1. Ga3AlO6 (R3), +1.5% biaxial strain in the (0001) plane: DFT-PBE perpendicular strain ε⊥ along the (0001) normal -0.945 %
2. WTiS2Te2 (P-6m2): optB88-vdW lowest optical-branch frequency at the BZ center (negative for an imaginary mode) -38.42 cm-1
3. rhombohedral LiHg5O3F5 (R3m, No. 160): SevenNet-0 (machine-learned potential) cell volume per atom 16.2 Å3/atom
4. L10 AuCu (P4/mmm, No. 123), -0.5% (001) biaxial strain: EAM (force field) lowest optical-branch frequency at the BZ center (negative for an imaginary mode) 146.9 cm-1
5. monoclinic ordered WS0.5SeTe0.5 (Cm, No. 8): HSE06@PBE calculated energy gap 1.25 eV
6. monoclinic NiTi2S2Se2 (Cm, No. 8), -1% strain applied along the [100] axis: DFT-PBEsol longest S–neighbour distance in the first coordination sphere 2.484 angstrom, mean lateral strain ε_lat 0.258 %
7. MgCdZn2O4 (P3m1), +1.5% biaxial strain in the (11-20) plane: DFT-PBE calculated smallest valence-to-conduction band gap at the same k-point 0.482 eV
8. orthorhombic ZrNbN2 (Imma, No. 74), +1% strain applied along the [100] axis: DFT (r2SCAN) lattice parameter a 6.431 angstrom, lattice constant b 8.984 angstrom, c 6.325 angstrom, density ρ 7.712 g cm⁻³, mean nearest-neighbor separation 2.244 angstrom, minimum first-shell distance around Nb 2.238 angstrom
9. orthorhombic RuPtNiSi6 (Imm2, No. 44): MACE-MPA-0 (machine-learned potential) cell volume per atom 15.0 Å3/atom
10. tetragonal KCuH3 (I4/mcm, No. 140), +1.5% (001) biaxial strain: DFT-PBE perpendicular strain ε⊥ along the (001) normal -0.389 %
11. rutile SnO2 (P42/mnm): MS2 lowest optical-branch frequency at the BZ center (negative for an imaginary mode) 110.3 cm-1
12. orthorhombic HfTa2Ge6 (C222, No. 21), -1% (100) biaxial strain: DFT (r2SCAN) cell volume per atom 16.2 Å3/atom
13. VNiSi (F-43m): DFT-PBEsol elastic Debye temperature θD 524.3 K
14. β-dipotassium carbonate (C2/c, No. 15), +1.5% strain applied along the [010] axis: DFT (r2SCAN) cell volume per atom 15.6 Å3/atom; vs measured: unstrained K2CO3 (P21/c): volume 15.71 Å³/atom (diffraction)
15. trigonal In2GaPSb2 (P3m1, No. 156): r²SCAN+D4 cell volume per atom 29.5 Å3/atom
16. WTe2 (tungsten telluride), 2D slab: DFT (LDA) ionization potential (IP) 4.98 eV